Compound	Space group	Case	Method	Remark	Result	experiment
rock-salt ScN	Fm-3m	-	PBE	without LO-TO splitting	ω<sub>max</sub>(Γ) 286 1/cm	ScN (Fm-3m): highest zone-centre phonon = 340.7 cm⁻¹ (film, spectroscopic ellipsometry)
TiTaC<sub>2</sub>	R-3m	-	r2SCAN	-	density of electronic states g(E) within roughly 0.2 eV on either side of the Fermi level 0.279 states/eV per atom; average electron speed at the Fermi level 7.251 10⁵ m/s	-
ordered AlTe<sub>0.5</sub>Se<sub>0.5</sub>	R3m	-	PBE+D3(BJ)	-	K<sub>0</sub> 28 GPa	-
TaN	P-6m2	on the lattice of MoN	PW91+SOC	-	density of electronic states g(E) within roughly 0.2 eV on either side of the Fermi level 0.025 states/eV per atom	-
AlB<sub>2</sub>N<sub>3</sub>	R32	external pressure of 0.5 GPa	rVV10	-	computed lowest direct bandgap 2.219 eV	-
TiW<sub>2</sub>Si<sub>2</sub>C<sub>5</sub>	R3m	-	MACE-MPA-0 (machine-learned potential)	without LO-TO splitting	ω<sub>max</sub>(Γ) 706 1/cm	-
ordered PbSe<sub>0.25</sub>Te<sub>0.75</sub>	R-3m	(0001) biaxial strain, ε = -2.4%	GFN1-xTB (tight binding)	-	ΔE vs. the undeformed cell 8.109 meV per atom; mean biaxial stress (tension positive) -1.734 GPa	-
HfSiO<sub>4</sub> (hafnium silicate)	F-43m	-	HSE03	-	computed lowest direct bandgap 6.064 eV	-